Q: What does rev-vdW-DF2 give for ZrCo2Si2 (I4/mmm, No. 139) (remark: doubtful: it includes the strain energy of another functional's geometry)?
A: The formation energy is -0.82 eV per atom.

Q: What does LDA give for Bi2MnS2Te2 (R3m, No. 160)?
A: The formation energy is -0.26 eV per atom.

Task: estimate the PBE result for orthorhombic lanthanum indate.
Answer: formation energy -2.52 eV per atom

Task: estimate the PBE result for Cu4BiAs3S4 (Pm) (remark: doubtful: it includes the strain energy of another functional's geometry).
Answer: formation energy -0.13 eV per atom

Task: estimate the PET-MAD-S 1.6 (machine-learned potential) result for a sheet of Rh2Ta2TeS7.
Answer: formation energy -0.93 eV per atom

Q: What does SevenNet-0 (machine-learned potential) give for Sr2GaTaO6 (I4/m)?
A: The formation energy is -2.79 eV per atom.

Q: What does PBEsol+D3(BJ) give for a sheet of LiOH (P4/nmm) (1 layer)?
A: The formation energy is -1.58 eV per atom.

Q: What does vdW-DF2 give for Au2CuSc3Si3 (Amm2, No. 38)?
A: The formation energy is -0.54 eV per atom.

Task: estimate the PBEsol result for CrTiCN (R3m, No. 160) (remark: not the ground state).
Answer: formation energy -0.82 eV per atom

Task: estimate the LDA result for Zn17Y2 (R-3m, No. 166) (remark: doubtful: it includes the strain energy of another functional's geometry).
Answer: formation energy -0.26 eV per atom
Experiment gives Zn17Y2 (R-3m) a formation enthalpy of -533 kJ/mol (298 K, Zn vapour pressure).

Task: estimate the PBEsol result for ZrNbSn4S6Se6 (P3m1) (remark: doubtful: it includes the strain energy of another functional's geometry).
Answer: formation energy -0.59 eV per atom

Task: estimate the r2SCAN result for SnAlScPbO6 (R3, No. 146).
Answer: formation energy -2.52 eV per atom

Task: estimate the optB88-vdW result for TaSnS4 (P2/m).
Answer: formation energy -0.88 eV per atom

Task: estimate the PBE+rVV10L result for Ir3V (I4/mmm, No. 139) (remark: doubtful: it includes the strain energy of another functional's geometry).
Answer: formation energy -0.39 eV per atom

Task: estimate the SevenNet-l3i5+D3(BJ) (machine-learned potential) result for NbBiY2O7 (Imma, No. 74).
Answer: formation energy -2.75 eV per atom

Q: What does rSCAN give for VLi6Br7Cl (I4mm, No. 107) (remark: doubtful: it includes the strain energy of another functional's geometry)?
A: The formation energy is -1.78 eV per atom.

Q: What does PBEsol give for AgInTe2 (R-3m)?
A: The formation energy is -0.17 eV per atom.
In the lab, AgInTe2 (I-42d) shows a formation enthalpy of -123 kJ/mol.

Task: estimate the PET-OMAD-S (machine-learned potential) result for Cu3KS2 (C2/m, No. 12).
Answer: formation energy -0.50 eV per atom

Task: estimate the PBE+D3(BJ) result for W2Mo2S5Se3 (Pm).
Answer: formation energy -0.84 eV per atom

Task: estimate the PBEsol result for MnP-type palladium monosilicide (Pnma, No. 62).
Answer: formation energy -0.62 eV per atom
Measurements on PdSi (Pnma) find a formation enthalpy of -57.7 kJ/mol (298 K).

Task: estimate the PBEsol result for PtSeS (P21/c, No. 14).
Answer: formation energy -0.29 eV per atom

Q: What does PBE give for SnNi4Ti4GeSi2 (Pm, No. 6)?
A: The formation energy is -0.62 eV per atom.

Task: estimate the r2SCAN result for a sheet of Sb4Se3S3 (remark: doubtful: it includes the strain energy of another functional's geometry).
Answer: formation energy -0.24 eV per atom

Task: estimate the PBEsol result for Ge3SiO8 (C2, No. 5) (remark: doubtful: it includes the strain energy of another functional's geometry).
Answer: formation energy -1.90 eV per atom